r2SCAN+D4 gives zinc-blende MgSe in F-43m, no. 216 an average volume per atom of 26.0 Å^3/atom. DFT (PBE) predicts that intermetallic SmCoCu$_{4}$Cd in R-3m, no. 166 has an average volume per atom of 15.7 Å^3/atom. DFT-LDA predicts that Ge1 Si2 Sn1 in R3m, no. 160 has an average volume per atom of 23.4 Å^3/atom. CHGNet 0.3.0 (machine-learned potential) gives the barium strontium zinc oxide BaSrZnO$_{3}$ in Imm2, no. 44 an average volume per atom of 16.8 Å^3/atom. r2SCAN meta-GGA predicts that Ta in Im-3m, no. 229 has an average volume per atom of 18.1 Å^3/atom. As measured, Ta (Im-3m) has a volume of 18.01 Å³/atom (diffraction). r2SCAN meta-GGA gives pyrochlore Lu$_{2}$Ti$_{2}$O$_{7}$ in Fd-3m, no. 227 an average volume per atom of 11.2 Å^3/atom. DFT (PBE) gives the zinc nickel oxide Zn$_{2}$Ni$_{3}$O$_{5}$ in R-3m, no. 166 (↑↓↑↓ spin stacking of (11-20) planes) an average volume per atom of 9.7 Å^3/atom. DFT (PBEsol) predicts that cubic CsPbF$_{3}$ has an average volume per atom of 22.2 Å^3/atom. When CsPbF3 (Pm-3m) is measured, the volume is 21.77 Å³/atom (diffraction).